Simulation summary

DFT-PBEsol predicts that Ga4Pd3Y (space group P4/mmm) has a bulk modulus of 113 GPa.

DFT-HSE06 gives AlZn (space group I41/amd) a density of states within about 0.2 eV of the Fermi level of 0.271 states/eV per atom and a mean Fermi velocity of 16.78 10⁵ m/s.

DFT-r2SCAN gives Zn3SnS2Se2 (space group Cmmm) a volume of 19 Å³/atom.

TM predicts that Mg4STe2Se (space group Pm) (remark: doubtful) has a hole mass (harmonic mean over directions) of 0.473 m_e.

DFT-HSE06 predicts that Cs5F2H3 (space group C2/m) has a calculated smallest direct gap of 3.890 eV.

DFT (LDA) gives Hg4SSe2Te (space group C2/m) (remark: doubtful: it includes the strain energy of another functional's geometry) a formation energy of -0.1 eV/atom.

DFT-HSE06 predicts that Al6PAs4Sb (space group P3m1) (on the lattice of Ga6PAs4Sb) has a calculated smallest direct gap of 1.273 eV.

DFT-HSE06 gives CrP4 (space group Immm) (remark: doubtful: it relaxed to a cell whose proportions differ from the given one's by over 8%) a volume of 21 Å³/atom.

MACE-MPA-0 (machine-learned potential) predicts that AuIn3Sb4 (space group I-42m) (on the lattice of In3GaSb4) has a lowest optical phonon at the zone centre (negative if imaginary) of 40.40 cm⁻¹.

PET-OMat-S (machine-learned potential) predicts that ZnScInSSe3 (space group P1) has a volume of 28 Å³/atom.

DFT (LDA) predicts that ordered Sn0.2Si0.3Ge0.5 (space group R3m) (+2.25% shear strain between [0001] and [1-100]) has an energy relative to the unstrained cell of 1.569 meV/atom and a shear stress of 0.967 GPa.

TPSS gives Hf2N2Se (space group Immm) a hole mass (harmonic mean over directions) of 0.374 m_e.

HISS+SOC gives Ag2Ga2STe3 (space group C2) (at 4.5 GPa) a volume of 26 Å³/atom.

rVV10 predicts that SnPb2O4 (space group P1) (+3% biaxial strain in the (001) plane) has a lowest optical phonon at the zone centre (negative if imaginary) of 47.13 cm⁻¹.

DFT-PBEsol gives Ag2Au3 (space group C2/m) (at 4 GPa) (remark: without LO-TO splitting) a highest zone-center phonon of 170 cm-1.

DFT-r2SCAN predicts that La4Pd2Zn2BC (space group I4/mmm) has an elastic constant C33 of 187.9 GPa, an elastic constant C44 of 17.17 GPa, a Poisson's ratio (Hill average) of 0.334, a longitudinal speed of sound in a polycrystal of 4.098 km/s, a transverse speed of sound in a polycrystal of 2.047 km/s and an elastic Debye temperature of 239.2 K.

As measured, unstrained Se2Sn (CdI2-type layered, P-3m1) has a = 3.83 Å (single crystal, HRTEM). As measured, unstrained Se2Sn (trigonal, P-3m1) has a density of 6.01 g/cm³. r2SCAN+D3(BJ) predicts that CdI2-type Se2Sn (+3% uniaxial strain along [11-20]) has a lattice constant a of 3.834 Å, a lattice constant c of 6.159 Å, a density of 5.757 g/cm³, a mean distance to the nearest neighbour of 2.693 Å, a shortest distance from Sn to its first shell of neighbours of 2.693 Å and a longest distance from Sn to its first shell of neighbours of 2.740 Å.

DFT-PBEsol gives LiNOSi (space group Pmmn) (remark: doubtful) a hole mass (harmonic mean over directions) of 0.710 m_e.

SevenNet-l3i5 (machine-learned potential) predicts that CoNiPd2 (space group C2/m) has a volume of 14 Å³/atom.

r2SCAN+rVV10 gives GeHg4Si3Te4 (space group P3m1) a volume of 25 Å³/atom.

DFT-r2SCAN predicts that chalcopyrite BCuSe2 (space group I-42d) has a formation energy of -0.2 eV/atom.

DFT-PBEsol gives Cu6InRh3Sn2 (space group C2/m) (+1.5% shear strain between [010] and [100]) (remark: without LO-TO splitting) a highest zone-center phonon of 238 cm-1.

PET-OMat-S (machine-learned potential) predicts that Al2As3Bi3In4 (space group P3m1) (remark: without LO-TO splitting) has a highest zone-center phonon of 258 cm-1.

LAK gives InAlGaAs2P (space group Cm) a hole mass (harmonic mean over directions) of 0.242 m_e.